r²SCAN predicts that SrMg$_{2}$NiF$_{8}$ (space group P2/m) has a largest on-site spin moment of 1.774 μ_B.

revPBE0 predicts that Cs$_{4}$IrS$_{4}$ (space group C2/m) (+3% uniaxial strain along [100]) (remark: not the ground state) has a largest on-site spin moment of 1.499 μ_B.

HSE predicts that IrCr$_{2}$SbO$_{8}$ (space group Cmmm) (+1.5% uniaxial strain along [001]) (remark: doubtful) has a largest on-site spin moment of 2.804 μ_B.

TASK predicts that BiGa2FeO6 (space group R3) (on the lattice of BiIn2FeO6) has a largest on-site spin moment of 4.199 μ_B.

TASK predicts that Lu2Mn2O7 (space group Fd-3m) (at 4 GPa) has a largest on-site spin moment of 3.151 μ_B.

Measurements on unstrained LiLa2RuO6 (P21/c) find an ordered moment of 2.2 μB (powder, for Ru, neutron diffraction). r²SCAN predicts that LiLa$_{2}$RuO$_{6}$ (space group C2/m) (-3.6% biaxial strain in the (001) plane) has a largest on-site spin moment of 1.991 μ_B, a ΔE vs. the undeformed cell of 25.90 meV/atom and a direction-averaged in-plane stress σ$_{ip}$ (positive for tension) of -9.768 GPa.

r²SCAN gives ZrMn2 (space group Fd-3m) a largest on-site spin moment of 2.009 μ_B.

r2SCANh gives SrFe$_{2}$O$_{6}$ (space group P6$_{3}$/mcm) (remark: not the ground state) a largest on-site spin moment of 2.659 μ_B.

GGA-PBEsol predicts that LiGaMn$_{2}$O$_{6}$ (space group R3) (spins alternating (0001) planes) has a largest on-site spin moment of 2.544 μ_B and an energy difference ΔE with respect to the ferromagnetically initialised state of -18.74 meV per Mn atom.

In experiments on Ba2LuRuO6 (Fm-3m), the ordered moment is 2.06 μB (powder, for Ru, neutron diffraction). rSCAN gives double perovskite Ba$_{2}$LuRuO$_{6}$ (started as R-3) (remark: not the ground state) a largest on-site spin moment of 2.025 μ_B.

GGA-PBEsol predicts that Cs$_{2}$NpI$_{6}$ (space group Fm-3m) has a largest on-site spin moment of 3.227 μ_B, an elastic stiffness c11 of 7.45 GPa, an elastic stiffness c12 of 10.91 GPa and an elastic stiffness c44 of 6.70 GPa.

LDA predicts that CsScMnBr6 (space group P312) has a largest on-site spin moment of 4.268 μ_B.

HSE gives TiVO4 (space group I41md) a largest on-site spin moment of 0.985 μ_B.

r2SCAN+D3(BJ) gives VS$_{3}$ (space group Cmcm) (on the lattice of NbS3) a largest on-site spin moment of 1.176 μ_B, a DOS within ~0.2 eV of E$_{F}$ of 0.093 states/eV per atom and a degree of spin polarisation around E$_{F}$ of 99.83 %.

Measurements on CrSiTe3 (R-3) find an ordered moment of 2.86 μB (layered rhombohedral, single crystal, for Cr, 2 K, dc magnetization). rev-vdW-DF2 predicts that CrSiTe3 (space group R-3) has a largest on-site spin moment of 3.021 μ_B.

r²SCAN predicts that Ba$_{2}$ScFeO$_{6}$ (space group P4/mmm) (spins up-up-down) has a largest on-site spin moment of 2.759 μ_B.